Calculated properties

Within HSE06, the neutral point defect V_Si (next to 1 Ge and 3 Si) in cubic ordered Si₀.₈₇₅Ge₀.₁₂₅ in #215 (calculated in a cell of 32 atoms) (remark: doubtful) is found to have a net magnetic moment of the simulation cell (spin only) of 0.500 μB and a maximum atom-resolved spin moment of 0.102 μB.
Within PBE0@PBE, a sheet of WMoTe4 in Cm (3 layers) is found to have a calculated band gap of 1.9 eV.
Within r²SCAN, MgZn2-type ZrRe₂ is found to have a lattice constant a of 5.275 Å, a c-axis lattice parameter of 8.649 Å, a D_calc of 14.78 g/cm3, an average nearest-neighbor distance of 2.750 Å and a mean Zr–neighbor distance (16 nearest neighbors) of 3.127 Å. Experiment gives it a = 5.262, c = 8.593 Å (MgZn2 type (C14), X-ray diffraction).
tetragonal RhAl₃ in #123 was studied in PBEsol, where its atomic volume equals 15 Å³/atom.
The point defect S_N in w-boron nitride in #186 (on 1 of 18 sublattice sites) was studied in r²SCAN (remark: doubtful), where its net magnetic moment of the simulation cell (spin only) equals 0.312 μB and its maximum atom-resolved spin moment equals 0.018 μB.
monoclinic ZrMoTe₄ in #11 was studied in PBEsol (remark: doubtful: it includes the strain energy of another functional's geometry), where its E_f equals -0.5 eV atom⁻¹.
hexagonal FeSe (iron selenide) in #194 was studied in PBEsol, where its electronic density of states near the Fermi level (within about 0.2 eV) equals 1.057 states/eV per atom, its mean Fermi speed equals 2.844 10⁵ m/s, its spin polarization near the Fermi level equals -37.34 % and its maximum atom-resolved spin moment equals 1.799 μB.
hexagonal sodium bismuthide in #194 was studied in r²SCAN, where its E_f equals -0.5 eV atom⁻¹. In the lab, it shows a formation enthalpy of -191 kJ/mol.
A two-dimensional (2D) nanosheet of rhombohedral antimony selenide in #166 (N = 3 layers) was studied in HSE06, where its electron affinity (EA) equals 4.9 eV. Experimentally, Sb2Se3 (Pnma) has an electron affinity of 4.15 eV.
The (110) face of tetragonal ordered Mg₀.₇₅Zn₀.₂₅S in #123 (5.1 Å slab) was studied in MACE-MPA-0 (machine-learned potential), where its surface energy σ equals 0.3 J/m^2.
Within PBE, the (010) surface of Ta2GeTe in Imm2 (7.2 Å film) is found to have a work function of 4.1 eV.
orthorhombic tungsten phosphide was studied in PBEsol, where its lattice constant a equals 5.692 Å, its b equals 3.228 Å, its c-axis lattice parameter equals 6.229 Å, its D_calc equals 12.47 g/cm3, its average nearest-neighbor distance equals 2.457 Å and its smallest interatomic separation equals 2.457 Å. In experiments on it, a = 5.722, b = 3.243, c = 6.211 Å (MnP-type orthorhombic, 300 K, Pnma setting, powder X-ray diffraction, on the paper's own axes) and the density is 12.4 g/cm³.